First-principles data

At the PBE0@PBE level, SnCdTl2Te4 in I-42m shows a computed bandgap energy of 1.54 eV.
At the HSE06@PBE level, ordered In0.75Ga0.25P in P3m1 shows a computed bandgap energy of 1.13 eV. In experiments on In0.75Ga0.25P (P63mc), the band gap is 1.6 eV (nanostructure, 10 K, photoluminescence assigned to band-to-band emission).
According to GW (G0W0@PBE), SrHF in F-43m (+0.75% biaxial strain in the (001) plane) has a computed bandgap energy of 7.39 eV.
At the DFT (PBEsol) level, TiGeN2O in Cm (+4.5% shear strain between [001] and [010]) shows a computed bandgap energy of 2.08 eV.
At the HSE03 level, ZrHfBaSrO6 in P4/mmm shows a computed bandgap energy of 4.59 eV.
According to HSE06 hybrid DFT, scacchite (MnCl2) in R-3m (remark: not the ground state) has a computed bandgap energy of 4.39 eV.
According to DFT (PBEsol), theta-Al2O3 in C2/m (-0.5% uniaxial strain along [010]) has a computed bandgap energy of 4.35 eV. Experiment gives unstrained Al2O3 (θ, C2/m) a band gap of 7.4 eV.
According to rVV10, AlCl3 in R-3 has a computed bandgap energy of 5.09 eV.
At the r2SCAN meta-GGA level, W4MoN5 in Cm (at 12 GPa) shows a computed bandgap energy of 0.00 eV.
At the PBE+D3 level, Sb2S3 in R-3m shows a computed bandgap energy of 0.26 eV. Experimentally, Sb2S3 (Pnma) has a band gap of 1.68 eV.
According to r2SCAN meta-GGA, Cr3Ge in Cmmm has a computed bandgap energy of 0.00 eV. When Cr3Ge (A15, Pm-3n) is measured, the band gap is 0 eV (a metal, no gap).
At the HSE06@PBE level, ordered Mg0.5Zn0.5Se in P63mc (+3.6% biaxial strain in the (0001) plane, other dimensions held) shows a computed bandgap energy of 2.08 eV.
At the DFT (PBE) level, HfSiO4 in Cmmm shows a computed bandgap energy of 1.86 eV. When HfSiO4 (amorphous) is measured, the band gap is 6.0 eV.
According to DFT-LDA, RuCoNi2Si8 in P4mm (-3% biaxial strain in the (100) plane) has a computed bandgap energy of 0.00 eV.
At the HSE06@PBE level, Zn3SO2 in Cmc21 (remark: doubtful: the step to a band edge, which was taken from another method's bands, may not hold here) shows a computed bandgap energy of 2.66 eV.
At the HSE06 hybrid DFT level, Sn2GeSi3N8 in Pm shows a computed bandgap energy of 3.36 eV.
According to GW (G0W0@PBE), 2H-SnS2 in P-3m1 (-1.6% biaxial strain in the (0001) plane) has a computed bandgap energy of 2.25 eV. As measured, unstrained SnS2 (P-3m1) has a band gap of 2.2 eV (298 K, direct).
At the r2SCAN+rVV10 level, Hg3S2Se in C2 shows a computed bandgap energy of 1.28 eV.
At the PBEsol+D3(BJ) level, ordered In0.5Ga0.5Sb in P3m1 (-3.6% biaxial strain in the (10-10) plane) shows a computed bandgap energy of 0.00 eV. As measured, unstrained In0.5Ga0.5Sb (alloy, F-43m) has a band gap of 0.34 eV.
At the DFT (PBE) level, Y2ScInN4 in P2/m shows a computed bandgap energy of 0.81 eV.
At the r2SCAN+rVV10 level, MoPtS2Te2 in P3m1 shows a computed bandgap energy of 0.00 eV.
At the PBE0 level, ZrSi2N4 in Pm (-2% uniaxial strain along [100]) shows a computed bandgap energy of 4.02 eV.
At the HSE06@PBE level, SrO2 in I4/mmm shows a computed bandgap energy of 4.82 eV.
At the PBE+U level, rhombohedral FeBiO3 in R3c (+1.5% biaxial strain in the (0001) plane, other dimensions held) shows a computed bandgap energy of 2.15 eV.
At the PBE0@PBE level, Ga2GeSiO7 in Cm shows a computed bandgap energy of 5.65 eV.
According to DFT (PBE), ordered Sr0.5Ca0.5F2 in R-3m has a computed bandgap energy of 6.74 eV.
At the HSE06 hybrid DFT level, Cd2Sn4Se3Te3 in P2/m (at 4 GPa) shows a computed bandgap energy of 0.00 eV.
According to SCAN, Ti2SrBaO6 in P4mm (+0.8% uniaxial strain along [110]) has a computed bandgap energy of 2.24 eV. Experimentally, Ti2SrBaO6 (alloy, Pm-3m) has a band gap of 3.46 eV (film, optical absorption edge).
At the r2SCAN meta-GGA level, Pb3Pd8Si in P-6m2 (at 4 GPa) shows a computed bandgap energy of 0.00 eV.
At the GW (G0W0@PBE) level, Sn2Ge2SSe3 in Pm (at 4.5 GPa) shows a computed bandgap energy of 0.34 eV.
At the r2SCAN meta-GGA level, ZrHfGe2O8 in I-4 (+2.25% biaxial strain in the (100) plane, other dimensions held) shows a computed bandgap energy of 4.41 eV.
According to rSCAN, alpha-Ta5Si3 has a computed bandgap energy of 0.00 eV. Experimentally, it has a band gap of 0 eV (metallic, no gap).